First-principles data

Compound & Space group & Case & Method & Remark & Result & observed \\
\hline
zinc-blende BP & F-43m & - & revPBE & - & calculated smallest direct band-gap energy E_g,dir 3.37 eV & BP (F-43m): smallest direct gap 4.25 eV (film, photo- and electroreflectance) \\
Heusler Co2TiSn & - & - & r2SCAN & - & a-axis length 6.057 Å & a = 6.07 Å (L2_1 full Heusler) \\
orthorhombic GdScS3 & No. 62 & - & vdW-DF-cx & in its own antiferromagnetic order & net magnetic moment μ 0.0 μB per atom & - \\
Sn2Ta2O7 & Fd-3m & - & vdW-DF2 & - & a-axis length 10.893 Å & a = 10.475 Å (pyrochlore, powder) \\
monoclinic Bi2CdS4 & No. 12 & - & HSE06 & - & formation energy from the elements -0.5 eV per atom & - \\
hexagonal Zr5Pb3 & No. 193 & - & r2SCAN & - & V/N 24 A^3/atom & volume 23.04 Å³/atom (diffraction) \\
tetragonal Cs2PdSe8 & No. 142 & - & LAK & - & V/N 36 A^3/atom & - \\
monoclinic BGSe & No. 7 & r2SCAN+rVV10 optimized structure & B3LYP & - & calculated smallest direct band-gap energy E_g,dir 2.89 eV & band gap 2.73 eV \\
orthorhombic zirconium triiodide & No. 59 & - & r2SCAN & - & V/N 42 A^3/atom & ZrI3 (P63/mcm): volume 37.78 Å³/atom (diffraction) \\
fluorite calcium fluoride & - & - & HSE06+D3 & - & elastic modulus C33 173 GPa; elastic modulus C44 35.1 GPa; elastic modulus C66 35.1 GPa & C44 33.9 GPa (293 K), C66 33.8 GPa (fluorite, single crystal) \\
HoPO4 & I41/amd & - & HSE06+D3 & 4f levels left out & calculated smallest direct band-gap energy E_g,dir 8.23 eV & - \\
L21 Ru2MnGa & - & - & PBEsol & in its own antiferromagnetic order & net magnetic moment μ 0.0 μB per atom & - \\
rock-salt strontium oxide & No. 225 & - & revPBE+D3 & - & bulk modulus K 87 GPa & bulk modulus 88 GPa (ultrasonics) \\
monoclinic iodine monochloride & No. 14 & - & PBE & it relaxed far from the starting structure & formation energy from the elements -0.2 eV per atom & formation enthalpy -8.4 kcal/mol (298 K) \\
monoclinic Tl2TeI6 & No. 14 & - & BEEF-vdW & - & V/N 47 A^3/atom & volume 40.12 Å³/atom (diffraction) \\
cubic sodium tungstate & - & - & HSE06+D3 & - & calculated electronic band gap 6.9 eV & - \\